compound; symmetry; system; functional; remark; result; observed
C15 LuNi2; -; -; r²SCAN; -; density of states N(E) averaged over approximately EF ± 0.2 eV 0.616 states/eV per atom; -
MnBi2S4; -; freestanding sheet, isotropic in-plane strain of +0.5%; GGA-PBEsol; -; "maximum local spin moment 4.262 Bohr magnetons; strain energy Es 0.280 meV/atom; average in-plane stress (tensile positive) 0.655 N/m"; -
hexagonal WC; P-6m2; -; r²SCAN; -; "density of states N(E) averaged over approximately EF ± 0.2 eV 0.131 states/eV per atom; shear modulus (VRH average) 297.4 GPa; Young's modulus (Voigt–Reuss–Hill average) 714.6 GPa; elastic stiffness coefficient c11 734.5 GPa; elastic stiffness coefficient c12 236.1 GPa; elastic stiffness coefficient c13 167.7 GPa"; shear modulus = 280 GPa, Young's modulus = 669 GPa (hexagonal), C11 = 720 GPa (single crystal, ultrasonic pulse-echo), C12 = 254 GPa (single crystal), C13 = 267 GPa (single crystal)
Zn5STe4; R3m; -; Stillinger-Weber (force field); -; elastic stiffness coefficient c44 23.14 GPa; -
Y4P3F3; P2/m, monoclinic; -; GGA-PBE; -; "shear modulus (VRH average) 24.09 GPa; Young's modulus (Voigt–Reuss–Hill average) 64.89 GPa"; -
Cd3SbAs; Cmme, orthorhombic; -; PET-MAD-S 1.6 (machine-learned potential); -; formation energy 0.02 eV atom⁻¹; -
AgFeC2O6; R-3, rhombohedral; uniaxial strain ∥ [0001]: -3%, transverse dimensions constant; GGA-PBE; "not the ground state; without LO-TO splitting"; highest Γ-point phonon frequency 1334 cm⁻¹; -
Sn2SSe; Pmm2, orthorhombic; under uniaxial strain of -1.5% in the [010] direction; GGA-PBEsol; -; "maximum distance from S to its first-shell neighbors 3.086 Å; average transverse strain 0.120 %"; -